First-principles data

PBEsol run on BaO₆Ti₃ (P4/mmm, no. 123), at a pressure of 12 GPa finished: largest spin moment on one atom = 1.413 μB
LDA run on manganese aluminate (Fd3̄m, no. 227), lattice fixed to that of MnV₂O₄ finished: largest spin moment on one atom = 4.525 μB [experiment: unstrained MnAl2O4 (cubic, Fd-3m): ordered moment = 3.91 μB (for Mn, 4.2 K)]
HSE06 run on Pr2O3 (P-3m1), +1% uniaxial strain along [0001], other dimensions held finished: largest spin moment on one atom = 1.892 μB
PBEsol run on Ce₂Cl₂MnN₂ (I4/mmm, no. 139), +1% axial strain in the [001] direction finished: largest spin moment on one atom = 0.495 μB, energy relative to the unstrained cell = 0.099 meV/atom, uniaxial stress, positive in tension = 0.380 GPa
PBEsol+U run on spinel cadmium chromium sulfide, biaxial ε_∥ = +1%, (001) plane finished: largest spin moment on one atom = 2.945 μB [experiment: unstrained CdCr2S4 (normal cubic spinel, Fd-3m): ordered moment = 3 μB (single crystal, for Cr, 2 K, SQUID magnetometry)]
HSE06 run on Br₃CrIn (P2₁/c, no. 14) finished: largest spin moment on one atom = 3.787 μB
LAK run on double perovskite Ba₂MoNiO₆ (Fm3̄m, no. 225) finished: largest spin moment on one atom = 1.711 μB [experiment: ordered moment = 2.04 μB (for Ni, by neutron diffraction, on a powder)]
PBE run on Mn2Ti4Si2Ge3 (Ibam) finished: largest spin moment on one atom = 3.000 μB
PBE+U run on Al₂Cr₂HgO₇ (C2/c, no. 15) finished: largest spin moment on one atom = 2.940 μB
LAK run on Ca2FeTaO6 (P4/mmm) (remark: doubtful) finished: largest spin moment on one atom = 4.131 μB
rSCAN run on rutile iron(II) fluoride (P4₂/mnm, no. 136), biaxial ε_∥ = +1%, (001) plane finished: largest spin moment on one atom = 3.433 μB [experiment: unstrained FeF2 (rutile, P42/mnm): ordered moment = 4.05 μB (powder, for Fe, neutron diffraction)]
r2SCAN run on K3FeF6 (Fm-3m) finished: largest spin moment on one atom = 4.268 μB
r2SCAN run on orthorhombic CaO₃V (Pnma, no. 62) finished: largest spin moment on one atom = 0.940 μB
PBE run on S₂Se₄V₃, sheet, lattice fixed to that of Sn₃Se₄S₂ finished: largest spin moment on one atom = 1.524 μB
HSE06 run on manganese selenide (R3̄m, no. 166), biaxial ε_∥ = -2%, (0001) plane finished: largest spin moment on one atom = 4.429 μB
PBE run on CoGeHf (Pnma, no. 62) finished: largest spin moment on one atom = 0.000 μB